Q: What does MACE-MPA-0 (machine-learned potential) give for RuCuZn2 (P4/mmm)?
A: The average volume per atom is 13.4 Å^3/atom.

Q: What does r2SCAN give for FeRh3Ni3 (I4mm) (remark: doubtful)?
A: The average volume per atom is 12.4 Å^3/atom.

Task: estimate the r2SCAN result for PbCu2GeO4 (I222).
Answer: average volume per atom 13.1 Å^3/atom

Q: What does PET-OMAD-S (machine-learned potential) give for Ca₃Cu₄In₂ (C2/m) (remark: without LO-TO splitting)?
A: The highest optical phonon frequency at Γ is 208 cm^-1.

Task: estimate the PET-OMat-S (machine-learned potential) result for Sc3VRu4 (R-3m) (+1.5% biaxial strain in the (0001) plane, other dimensions held).
Answer: energy relative to the unstrained structure 7.381 meV per atom and mean in-plane stress σ∥ (positive = tensile) 4.849 GPa

Task: estimate the PBEsol result for tetragonal perovskite SrRuO₃ (I4/mcm) (pressure: 4.5 GPa).
Answer: net magnetic moment μ 0.31 μB/atom
Measurements on SrRuO3 (orthorhombic distorted perovskite (GdFeO3 type), Pnma) at ambient pressure find a saturation moment per atom of 0.28 μB (high-field magnetization).

Q: What does HSE06 give for Cu₂In₅ (C2/m)?
A: The average volume per atom is 21.9 Å^3/atom.

Q: What does PBEsol give for VW₄Ge₃ (I4/mcm) (biaxially strained by +1.5% in the (001) plane)?
A: The energy relative to the unstrained structure is 9.279 meV per atom and the mean in-plane stress σ∥ (positive = tensile) is 6.683 GPa.

Q: What does PET-OMAD-S (machine-learned potential) give for HgAsP (R3m)?
A: The average volume per atom is 23.3 Å^3/atom.

Q: What does r2SCAN0 give for MgPbSn₂Se₄ (P2/m)?
A: The calculated minimum direct energy gap is 0.290 eV.

Q: What does HSE06+D3 give for C6H10BrNPbS2 (P-1)?
A: The calculated minimum direct energy gap is 4.117 eV.

Q: What does LDA give for C14H8Fe2N6O4S4 (P-1) (at 6 GPa)?
A: The net magnetic moment μ is 0.05 μB/atom.

Task: estimate the PBEsol result for tetragonal Nb₄N₃.
Answer: enthalpy of formation -1.21 eV atom⁻¹

Task: estimate the HSE06+D3 result for Hf₄SnS₉Se (P3m1) (pressure: 4 GPa).
Answer: lattice parameter a 3.577 Å, unit-cell edge length c 28.04 Å, ρ 6.415 g/cm³, ⟨dNN⟩ 2.523 Å, minimum distance from Se to its nearest neighbors 2.626 Å and longest Se–X distance (X = first-shell neighbor) 2.626 Å

Task: estimate the HISS result for NdGeSi (Cmcm).
Answer: near-Fermi-level density of states (DOS, window half-width ≈ 0.2 eV) 0.340 states/eV per atom, spin polarization near EF -9.01 % and maximum atom-resolved spin moment 3.029 μB

Q: What does HSE06 give for Y₃SbO₆ (R3̄) (remark: doubtful: it includes the strain energy of another functional's geometry)?
A: The enthalpy of formation is -3.04 eV atom⁻¹.